First-principles data

LaAu10Ag2 (P-1), neutral La interstitial, 26-atom cell, from the pure elements; WC (remark: doubtful: it includes the strain energy of another functional's geometry); defect formation energy 1.55 eV
PdSeI2 (P21/m, #11); rev-vdW-DF2; calculated energy gap 0.00 eV
MnGaAl (P42/mmc), neutral Mn-on-Ga antisite, 24-atom cell; r²SCAN; average outward breathing displacement of the defect's nearest neighbours 0.018 Å; largest atomic shift in the host crystal 0.129 Å
anti-CdCl2-type Cs2O (11-20), d_slab = 6.2 Å; PBE0@PBE; calculated lowest direct band-gap energy E_dir 2.776 eV; vs measured: bulk Cs2O (R-3m): smallest direct gap = 2.2 eV (powder, 4.2 K, optical absorption)
CoRh2Te4, (001) slab, film thickness ~12 Å, plane indexed on the ordered lattice, Se replacing the outermost Te atoms; r²SCAN; WF 5.01 eV
Fr2RbSb (0001) (P63/mmc, #194), d_slab = 18.0 Å; PET-MAD-S 1.6 (machine-learned potential); E_surf 0.12 J m-2
YFe6Si6 (10-11) (P6/mmm, #191), d_slab = 11.1 Å; r²SCAN; E_surf 1.84 J m-2
Sc5Si2Bi (Fmmm, #69); r²SCAN; density of states within about 0.4 eV of the Fermi energy 1.073 states/eV per atom